GGA-PBEsol gives NbWMo2 (space group Fm-3m) a C44 of 100.6 GPa, an isotropic Poisson ratio (VRH) of 0.305, a longitudinal acoustic velocity (polycrystalline average) of 5.927 km/s, a vt (polycrystal) of 3.141 km/s and a θD^el of 415.9 K. GLLB-SC predicts that HgZnS2 (space group P3m1) has an effective mass of electrons of 0.12 m_0. r²SCAN gives YSeH (space group P-6m2) (+2.4% [11-20] uniaxial strain) a V/N of 16.9 A^3/atom. PET-OMAD-S (machine-learned potential) predicts that LiBiSe2 (space group R-3m) has a V/N of 23.3 A^3/atom. LDA predicts that cubic BAs (space group F-43m) (+0.8% uniaxial strain along [001]) has an E_strain of 0.664 meV per atom and an applied uniaxial stress (σ > 0 for tension) of 2.044 GPa. GGA-PBEsol predicts that wurtzite ZnS (space group P63mc) (+0.75% (0001) biaxial strain) has a V/N of 19.4 A^3/atom. Experimentally, unstrained ZnS (P63mc) has a volume of 19.81 Å³/atom (diffraction). GGA-PBEsol gives C54 TiSi2 (pressure: 6 GPa) an electron-phonon resistivity at 300 K of 9.5 μΩ-cm. As measured, TiSi2 (C54, Fddd) at ambient pressure has a resistivity of 15 μΩ cm. GGA-PBEsol predicts that Ba2AsCl (space group R-3m) (at the lattice parameters of Ba2PCl) has an effective mass of electrons of 0.41 m_0. GGA-PBE predicts that Al6PN5 (space group P31m) has a ΔHf of -1.16 eV/atom. GGA-PBEsol predicts that GaAlN2 (space group P4/mmm) (+2.4% (001) biaxial strain) has a V/N of 9.1 A^3/atom. PET-MAD-S 1.6 (machine-learned potential) predicts that Mo2GeSi3 (space group P4mm) has a V/N of 13.7 A^3/atom. SCAN gives Al2PSb (space group P-4m2) (at 4 GPa) an effective mass of electrons of 0.26 m_0. GGA-PBEsol predicts that Hf2ZrC2N (space group P3m1) has a lowest zone-centre optic mode frequency (negative when imaginary) of 115.2 cm^-1, a phonon contribution to the basal-plane electrical resistivity at 300 K of 9.546 μΩ-cm, a phonon-limited resistivity along the c axis at 300 K of 14.40 μΩ-cm, a dimensionless electron–phonon coupling λel-ph of 0.294 and an electron mean free path at 300 K of 14.90 nm. r²SCAN predicts that MgCu2-type ZrZn2 (-2% [001] uniaxial strain) (remark: doubtful) has an electron-phonon resistivity at 300 K of 92.5 μΩ-cm. PBE+D3(BJ) predicts that beta-LiAl (space group Fd-3m) (+1% [110] uniaxial strain) has an average DOS within approximately ±0.2 eV of the Fermi level of 0.169 states/eV per atom, a mean Fermi speed of 5.472 10⁵ m/s, an E_strain of 0.353 meV per atom and an applied uniaxial stress (σ > 0 for tension) of 0.835 GPa. GGA-PBEsol predicts that La2O2Te (space group I4/mmm) (+4.5% (001) biaxial strain) has an out-of-plane strain normal to (001) of -3.739 %. MACE-MPA-0 (machine-learned potential) predicts that Li2CaSiO4 (space group I-42m) has a ΔHf of -2.82 eV/atom. GGA-PBEsol predicts that PbMgSe2 (space group R-3m) (remark: without LO-TO splitting) has a highest phonon wavenumber at q = 0 (without LO–TO splitting) of 221 cm^-1. PET-OMAD-S (machine-learned potential) predicts that TiNb3C4 (space group Pm-3m) has a V/N of 10.8 A^3/atom. GGA-PBEsol gives fcc Ir (space group Fm-3m) (pressure: 2.5 GPa) an average DOS within approximately ±0.2 eV of the Fermi level of 0.884 states/eV per atom, a mean Fermi speed of 8.095 10⁵ m/s, an unscreened plasma energy averaged over polarisation directions of 10.81 eV and an orientation-averaged ρλ product of 3.659 10⁻¹⁶ Ω m². Experiment gives Ir (Fm-3m) a product of resistivity and mean free path of 3.8 10⁻¹⁶ Ω m² (film, 295 K, by Fuchs' model, Fuchs-Sondheimer fit of resistivity against thickness). PET-OMAD-S (machine-learned potential) gives Heusler LuPd2Sn (remark: without LO-TO splitting) a highest phonon wavenumber at q = 0 (without LO–TO splitting) of 131 cm^-1. GGA-PBEsol predicts that HgMgSeTe (space group Pmm2) has an effective mass of electrons of 0.06 m_0. LDA gives rocksalt SrO (space group Fm-3m) (+1.5% (001) biaxial strain) a V/N of 16.8 A^3/atom. As measured, unstrained SrO (Fm-3m) has a volume of 14.99 Å³/atom (diffraction). revPBE predicts that TiF2 (space group Fm-3m) has a computed bandgap of 0.68 eV. GW (G0W0 from LDA) gives KMgAs (space group P4/nmm) a computed lowest direct bandgap of 1.607 eV. r²SCAN predicts that rock-salt CaTe (space group Fm-3m) (-1% biaxial strain in the (001) plane) has an E_strain of 2.247 meV per atom and a direction-averaged in-plane stress σip (positive for tension) of -1.072 GPa. GGA-PBEsol gives Hf2NbCN2 (space group P3m1) a ΔHf of -1.45 eV/atom. AM05 gives MoRu2Al (space group Fm-3m) a lowest zone-centre optic mode frequency (negative when imaginary) of 171.8 cm^-1. GGA-PBEsol predicts that nitratine (NaNO3) has a V/N of 12.4 A^3/atom. When it is measured, the volume is 12.50 Å³/atom (diffraction). GGA-PBEsol gives Zr2As2S (space group P-3m1) (remark: doubtful: the cell is unstable against strain in DFT) a C11 of 107.2 GPa, a C12 of 25.76 GPa, a C13 of 8.89 GPa, a C33 of 38.88 GPa and a C44 of -106.7 GPa. GGA-PBEsol predicts that epsilon-FeSi (space group P213) (at 3 GPa) (remark: doubtful: the gap is so narrow that the bands may be crossed or inverted) has a computed bandgap of 0.13 eV. Experimentally, FeSi (ε, B20, P213) at ambient pressure has a band gap of 0.06 eV. GGA-PBEsol gives w-BN (space group P63mc) a C33 of 1052 GPa, a C44 of 333.1 GPa, an ω_max(Γ) of the simulation cell of 1117 cm^-1, an isotropic Poisson ratio (VRH) of 0.123, a longitudinal acoustic velocity (polycrystalline average) of 16.09 km/s and a vt (polycrystal) of 10.55 km/s. As measured, it has a longitudinal speed of sound of 16000 m/s (wurtzite, orientational average, inelastic X-ray scattering) and a transverse speed of sound of 11450 m/s (wurtzite, orientational average, inelastic X-ray scattering). As measured, BN (cubic, F-43m) has a Poisson's ratio of 0.12.